Computed values

Ca1 Te4 Zn3 [Amm2]; MACE-MPA-0 (machine-learned potential); lowest Γ-point phonon frequency excluding acoustic modes (imaginary reported as negative): 15.23 cm⁻¹
Ge3 S4 Sn1 [Pm], lattice parameters set to SnGe3Se4 values; GGA-PBE; theoretical minimum vertical band gap: 1.332 eV; vs expt.: Ge0.75Sn0.25S (Pnma): smallest direct gap = 1.43 eV (nanostructure, diffuse reflectance)
B2 CoGa; r²SCAN; DOS near E_F (about ±0.2 eV): 0.511 states/eV per atom; mean carrier speed at the Fermi energy: 2.826 10⁵ m/s
Ta2NbCN2 [Imm2]; GGA-PBE; DOS near E_F (about ±0.4 eV): 0.239 states/eV per atom